First-principles data

* GaSi₂Sb [P6₃mc]: r2SCAN+rVV10 mean atomic volume 23.9 A^3/atom
* kotoite-type Mg₃(BO₃)₂: r²SCAN mean atomic volume 9.3 A^3/atom; vs lab value: volume 9.29 Å³/atom (diffraction)
* Hf27Si5 [P21/m], no spin: r²SCAN mean atomic volume 20.8 A^3/atom
* MgAu₂S₂ [Pna2₁]: r2SCAN+rVV10 mean atomic volume 22.6 A^3/atom
* WB₆ [Pmmm]: r²SCAN mean atomic volume 8.1 A^3/atom
* SrHfSnS₅ [P2₁/m]: r²SCAN mean atomic volume 23.6 A^3/atom
* InWN₃ [P1]: r²SCAN mean atomic volume 19.7 A^3/atom
* BaLa₅Ir₃ [C2/m]: r²SCAN mean atomic volume 35.3 A^3/atom